Simulation summary

* body-centered cubic V, +1.5% [001] uniaxial strain: DFT (r2SCAN) N(E) within ~0.2 eV of E$_{F}$ 1.669 states/eV per atom, Fermi velocity averaged over the Fermi surface 4.104 10⁵ m/s, intraband plasma frequency ω$_{p}$ (isotropic average) 8.164 eV, ab-plane unscreened plasma frequency 8.199 eV, intraband plasma energy for polarisation parallel to the c axis 8.095 eV, ⟨ρλ⟩ (orientational average) 3.534 10⁻¹⁶ Ω m²; vs experiment: unstrained V (Im-3m): plasma energy = 5.29 eV (from infrared Drude fit, optical), plasma energy = 5.16 eV (Drude fit by eye to infrared optical constants)
* HfTiC2 [I41/amd]: DFT (PBEsol) N(E) within ~0.2 eV of E$_{F}$ 0.143 states/eV per atom, polycrystalline shear modulus in the Voigt-Reuss-Hill approximation 182.1 GPa, Hill-averaged Young's modulus 440.6 GPa, elastic stiffness c11 531.2 GPa, elastic stiffness c12 109.0 GPa, elastic stiffness c13 115.2 GPa